Mg4OTe3 (P-43m) by OFR2 => theoretical bandgap 0.43 eV
NbO8ScSi2 (I-4m2) by TM => directionally averaged hole effective mass (harmonic mean) 2.429 m_e
AlBP2 (R3m), P = 4.5 GPa by PBEsol+D3(BJ) (remark: doubtful: the gap is so narrow that the bands may be crossed or inverted) => theoretical lowest direct band-gap energy E_dir 1.421 eV
Hf2InN (P63/mmc) by MACE-MPA-0 (machine-learned potential) => cell volume per atom 16.8 Å³/atom
HfMgPd2 (Fm-3m) by optB88-vdW => minimum optical phonon frequency ω_min at the Γ point (imaginary modes negative) 105.8 cm^-1
ε-NTi2 (P42/mnm), under biaxial strain of -2% in the (110) plane by r2SCAN-L => near-Fermi-level density of states (DOS, window half-width ≈ 0.2 eV) 0.472 states/eV per atom, energy relative to the unstrained structure 16.17 meV atom⁻¹, average in-plane stress (tensile positive) -10.53 GPa
MoNZr (P4/nmm) by r2SCAN meta-GGA => 300 K lattice-scattering resistivity in the basal plane 18.57 μΩ cm, phonon contribution to the c-axis resistivity at 300 K 21.17 μΩ cm, dimensionless electron–phonon coupling λel-ph 0.473, 300 K electron mean free path 7.132 nm
AsBaO6Sb (P312), P = 16 GPa by HSE06 hybrid DFT => theoretical bandgap 5.68 eV
NaTbO2 (I41/amd), +1% biaxial strain in the (001) plane, other dimensions held by DFT (PBEsol) => magnetization M 1.50 μ_B/atom
Be3Hg2S5 (R3m) by HSE06 hybrid DFT => average electron effective mass 0.25 m_e
Zr3Ti3MgSe2 (P-62m) by HSE06 hybrid DFT => near-Fermi-level density of states (DOS, window half-width ≈ 0.2 eV) 0.270 states/eV per atom
SnGeS2 (Pm) by rVV10 (remark: doubtful: the gap is so narrow that the bands may be inverted) => average electron effective mass 0.25 m_e
AlIn2N4Sc (Cmmm), -2% [001] uniaxial strain by r2SCAN meta-GGA => energy relative to the unstrained structure 5.076 meV atom⁻¹, axial stress under uniaxial loading (tensile positive) -7.087 GPa
AgCd2InS4 (I-42m), (001) biaxial strain, ε∥ = -4.5%, ε⊥ = 0 by r2SCAN meta-GGA => energy relative to the unstrained structure 44.54 meV atom⁻¹, average in-plane stress (tensile positive) -7.006 GPa
AuZr3 (Pm-3n), at the lattice parameters of Ti3Au by DFT (PBEsol) => dimensionless electron–phonon coupling λel-ph 0.555, 300 K electron mean free path 4.185 nm
SSc4Se3Te2 (R3m) by HSE06+D3(BJ) => theoretical bandgap 1.04 eV
Nb2Rh3W (P4/mmm) by SevenNet-l3i5 (machine-learned potential) (remark: without LO-TO splitting) => highest phonon wavenumber at q = 0 (without LO–TO splitting) 207 cm^-1
Co4FePd (P3m1) by DFT (PBEsol) => cell volume per atom 11.4 Å³/atom
Al2CuNaSe4 (I-4) by LC-ωPBE => cell volume per atom 23.4 Å³/atom
AuBr2Cl2K2 (Cmmm), under biaxial strain of -1% in the (001) plane by HSE06 hybrid DFT (remark: without LO-TO splitting) => highest phonon wavenumber at q = 0 (without LO–TO splitting) 268 cm^-1
Hf2TiNi (P4mm) by DFT (PBEsol) => ρ 11.26 g cm⁻³, mean nearest-neighbor separation 2.711 Å, lattice parameter along the a axis 3.076 Å, lattice parameter c 7.226 Å, average distance from the Hf site to its 13 nearest neighbors 3.017 Å
BaGeSi2Zn (I-4m2) by DFT (PBEsol) => cell volume per atom 20.6 Å³/atom
2H delafossite AlCuO2 by r2SCAN meta-GGA => minimum optical phonon frequency ω_min at the Γ point (imaginary modes negative) 76.87 cm^-1, average lattice thermal conductivity at 300 K 65.41 W/mK, κL perpendicular to c at 300 K 58.06 W/mK, c-axis lattice thermal conductivity at 300 K 80.09 W/mK, average lattice thermal conductivity of the isotopically pure crystal at 300 K 66.42 W/mK; vs experiment: AlCuO2 (delafossite, R-3m): thermal conductivity 3.5 W/(m K) (298 K), thermal conductivity 3.5 W/(m K) (298 K, bulk material)
Hf4PtPd (P4/mmm), +1.2% uniaxial strain along [001] by HSE06 hybrid DFT => cell volume per atom 19.6 Å³/atom
CaTe (F-43m) by GW (G0W0@r2SCAN) => theoretical bandgap 4.58 eV; vs experiment: CaTe (Fm-3m): optical gap 4.1 eV
AgAsO4Zn (Cmcm) by r2SCAN+D3(BJ) => εs 21.8
O3-NaCoO2 (R-3m) by DFT-LDA => average electron effective mass 1.05 m_e
Fe8In (I4/mmm) by r2SCAN meta-GGA => near-Fermi-level density of states (DOS, window half-width ≈ 0.2 eV) 0.710 states/eV per atom, electron spin polarization in an energy window around EF -53.86 %, maximum spin magnetic moment on a single atom 2.873 μB
Sc2B2AlN5 (R3m) by r2SCAN meta-GGA => ρ 4.148 g cm⁻³, mean nearest-neighbor separation 1.981 Å, lattice parameter along the a axis 2.887 Å, lattice parameter c 34.70 Å, average distance from the B site to its 6 nearest neighbors 1.926 Å
AlCu2InS4 (I-42m) by DFT-LDA (remark: doubtful: it includes the strain energy of another functional's geometry) => ΔHf -0.76 eV atom⁻¹
Ag2AuSbTe4 (I-42m) by r2SCAN meta-GGA => minimum optical phonon frequency ω_min at the Γ point (imaginary modes negative) 21.55 cm^-1
HfSe2Te2V (P-6m2), at the lattice parameters of HfMoSe2Te2 by rVV10+SOC => magnetization M 0.18 μ_B/atom